Simulation summary

- NaNbSe2 in P63/mmc: LAK volume 21.1 Å^3/atom; vs experimental value: volume = 20.10 Å³/atom (diffraction)
- infinite-layer CaCuO₂: PET-OMAD-S (machine-learned potential) volume 11.5 Å^3/atom